1. CoFeO3 in R3c: r2SCAN+U maximum local magnetic moment 3.89 Bohr magnetons, μ_0M_s 0.00 T, magnetic energy difference ΔE = E_other − EFM (lowest-energy other order) -141 meV per magnetic atom
2. ordered MnAs0.5P0.5 in Pmma: r²SCAN maximum local magnetic moment 3.58 Bohr magnetons, μ_0M_s 1.27 T, magnitude of the spin polarization at the Fermi level 12 %, magnetic energy difference ΔE = E_other − EFM (lowest-energy other order) 13.9 meV per magnetic atom
3. Co5Si2 in R-3m: PBE maximum local magnetic moment 1.56 Bohr magnetons, μ_0M_s 0.89 T, magnitude of the spin polarization at the Fermi level 52 %, magnetic energy difference ΔE = E_other − EFM (lowest-energy other order) 52 meV per magnetic atom
4. Mn2CoGe2 in I4/mmm: r²SCAN maximum local magnetic moment 3.33 Bohr magnetons, μ_0M_s 0.00 T, magnitude of the spin polarization at the Fermi level 0.0 %, magnetic energy difference ΔE = E_other − EFM (lowest-energy other order) -69.7 meV per magnetic atom
5. La2CuNiO5 in P4/mmm: r²SCAN maximum local magnetic moment 1.31 Bohr magnetons, μ_0M_s 0.00 T, magnetic energy difference ΔE = E_other − EFM (lowest-energy other order) -51 meV per magnetic atom
6. MnCo4SiB2 in I4/mcm: r²SCAN maximum local magnetic moment 2.93 Bohr magnetons, μ_0M_s 0.00 T, magnitude of the spin polarization at the Fermi level 0.0 %, magnetic energy difference ΔE = E_other − EFM (lowest-energy other order) -14 meV per magnetic atom
7. NaMn2GaO4 in I-4: r²SCAN maximum local magnetic moment 3.94 Bohr magnetons, μ_0M_s 0.00 T, magnetic energy difference ΔE = E_other − EFM (lowest-energy other order) -140 meV per magnetic atom
8. LaMnAsO in Cmcm: r2SCAN+rVV10 maximum local magnetic moment 3.48 Bohr magnetons, μ_0M_s 0.00 T, magnitude of the spin polarization at the Fermi level 0.0 %, magnetic energy difference ΔE = E_other − EFM (lowest-energy other order) -237 meV per magnetic atom; vs expt.: LaMnAsO (tetragonal, P4/nmm): ordered moment 3.34 μB (powder, for Mn, 2 K, neutron diffraction)